Simulation summary

r2SCAN gives HfMoSi2C4 [#156] (-2% isotropic strain within the (0001) plane) a volume of 12 Å³/atom.

optB86b-vdW predicts that Ru2RhNiAl4 [#25] (-3% [100] uniaxial strain) has a volume of 13 Å³/atom.

HSE06 predicts that Hf2Pt2ZnHg [#12] (+1.6% isotropic strain within the (001) plane) has a volume of 18 Å³/atom.

PET-OMat-S (machine-learned potential) gives BaZnSn [#12] a volume of 30 Å³/atom. As measured, BaZnSn (P63/mmc) has a volume of 31.37 Å³/atom (diffraction).

TM predicts that Al2Sn2SeS3 [#42] has a volume of 24 Å³/atom.

PBEsol gives LuYO3 [P21/m] a volume of 16 Å³/atom.

HSE03 gives Co8Sn [I4/mmm] a volume of 12 Å³/atom.

HSE06 predicts that AgCu5 [#123] (+0.75% [110] uniaxial strain) has a volume of 13 Å³/atom.

r²SCAN+D3(BJ)-ATM predicts that CdHg2ZnTe4 [I-4] has a volume of 33 Å³/atom.

LDA predicts that Ba2LaTaO6 [#12] has a volume of 15 Å³/atom.

r²SCAN+rVV10 gives V6RuCo [Pm-3] a volume of 13 Å³/atom.

HSE06 predicts that AsNO [#9] has a volume of 15 Å³/atom.